Computed values

[r²SCAN] (01-12) Ag3SF surface in No. 146: E_surf = 0.2 J/m²
[r²SCAN] CaNi4Ga2 in P42/mnm: ΔHf = -0.3 eV atom⁻¹
[RPBE] NdPt2Zn9 in I41/amd, (110) surface: OH adsorption energy (RPBE) = -0.99 eV, chlorine adsorption energy calculated with the RPBE functional = -1.74 eV, Cl adsorption energy minus OH adsorption energy (RPBE) = -0.758 eV
[r²SCAN] LaRhH in No. 63: ΔHf = -0.7 eV atom⁻¹
[r²SCAN] HfPd12Ge3 in No. 123: ΔHf = -0.5 eV atom⁻¹
[r²SCAN] Mn7GaN2 in No. 123, dilute-limit Fe incorporation: Mn-site substitutional solution enthalpy of Fe = -0.07 eV, heat of solution of iron on the manganese sublattice at the solubility limit = -0.07 eV, ΔV per Fe-for-Mn substitution = -0.7 Å3
[r²SCAN] ScZr3Co2 in Fd-3m: ΔHf = -0.1 eV atom⁻¹
[the study of a defect (r2SCAN, against HSE06's band edges)] wurtzite beryllium monoxide in No. 186, C interstitial defect: mid-gap defect formation energy in the most favourable chemical-potential limit = 9.58 eV, energy to form the interstitial from its elemental reservoir at a mid-gap Fermi level = 9.58 eV
[r²SCAN] (411) PrMg8Zn4 surface in No. 139: E_surf = 1.0 J/m²
[HSE06] Bi2MgTe4 in No. 166: computed bandgap = 1.0 eV
[HSE06] sodium dizirconium tris(phosphate) (NaZr2(PO4)3) in No. 167, treated as non-magnetic: computed bandgap = 6.3 eV
[r2SCAN+rVV10] FeCo7 in No. 229: calculated density = 8.88 g cm⁻³, decomposition energy (negative if stable) = 4 meV/atom, cohesive energy (E_coh) = 5.03 eV atom⁻¹, density of states at the Fermi level = 0.83 per eV per atom
[r2SCAN+rVV10] Cu2MgSn3S8 in No. 166, treated as non-magnetic: calculated density = 4.52 g cm⁻³, cohesive energy (E_coh) = 3.88 eV atom⁻¹; vs experiment: Cu2MgSn3S8 (cubic, Fd-3m): density 4.49 g/cm³ (powder, calculated from X-ray cell)
[PBEsol] ordered Hf0.5Ti0.5N in No. 166: ΔHf = -1.9 eV atom⁻¹
[r2SCAN+rVV10] (11-24) MgNbBr6 surface in No. 163: E_surf = 0.2 J/m²
[G0W0 with spin-orbit coupling] Mg3ZnSe4 in P-43m: computed bandgap = 3.9 eV
[r2SCAN+rVV10] CaLaN4 in No. 123: maximum local magnetic moment = 0.19 μB, μ_0M_s = 0.00 T, unsigned degree of spin polarisation at EF = 0.00 %, energy change from FM to the most stable non-FM ordering = -8 meV per magnetic atom
[r²SCAN] Hf36NiSi17C18 in Amm2, no spin: ΔHf = -0.8 eV atom⁻¹
[the study of a defect in HSE06 (on r2SCAN's structures)] K2Sc2B2TeO10 in No. 14, Si dopant on a B site: defect acceptor ionization energy EA − EV calculated with HSE06 = 3.72 eV, deepest defect level from the nearest band edge (HSE06) = 1.45 eV, dopant donor level below the CBM (HSE06) = 1.45 eV
[r2SCAN+rVV10] Ba5Y8Zn4O21 in No. 87: bulk modulus B = 136 GPa
[r²SCAN] LuMgCrS4 in No. 74: maximum local magnetic moment = 2.80 μB, μ_0M_s = 0.00 T, energy change from FM to the most stable non-FM ordering = -6 meV per magnetic atom
[r²SCAN] Ti7Nb8AgC16 in P-1: total magnetic moment per atom = 0.0 μ_B/atom
[r²SCAN] Ni3Sn-type La3Al: total magnetic moment per atom = 0.0 μ_B/atom
[RPBE] (0001) BiRu2O6 surface in No. 162 (remark: on (0001), nearest to Bi and O): DFT-RPBE H2 dissociation barrier starting from the gas-phase molecule = 0.80 eV, H2 dissociation TS energy (RPBE) = 0.80 eV
[HSE06] calcium indium sulfide (CaIn2S4) in No. 62: computed smallest valence-to-conduction band separation at the same k-point = 2.64 eV; vs experiment: CaIn2S4 (Fd-3m): band gap 1.98 eV
[r²SCAN] FeCo6In3 in No. 11: bulk modulus B = 140 GPa
[r²SCAN] (001) CaNb2O4 surface in No. 57: E_vac − E_VBM (semilocal DFT) = 3.55 eV, electron affinity (semilocal DFT) = 2.02 eV
[r2SCAN+U] (010) NaGaTiO4 surface in No. 59: cation-site H2O adsorption energy = -1.06 eV, cation-site NH3 adsorption energy = -0.75 eV
[r²SCAN] BaPtIn2 in No. 63: total magnetic moment per atom = 0.0 μ_B/atom
[r²SCAN] HoCo2Ga3 in Cmcm, (100) surface: NH3 adsorption energy ΔE_ads in the molecular state from r2SCAN = -1.11 eV
[r2SCAN0] baddeleyite (zirconium oxide), treated as non-magnetic: computed bandgap = 6.4 eV; vs experiment: ZrO2 (P21/c): band gap 5.5 eV
[PBEsol] Th3P4-type La3Te4: bulk modulus B = 59 GPa; vs experiment: bulk modulus 50 GPa (experimental value quoted in Table 1)